Computed values

## cubic Ba (barium) (space group Im-3m)
r²SCAN+rVV10 results
theoretical band gap: 0.00 eV
lab value: band gap = 0 eV (a metal, no gap)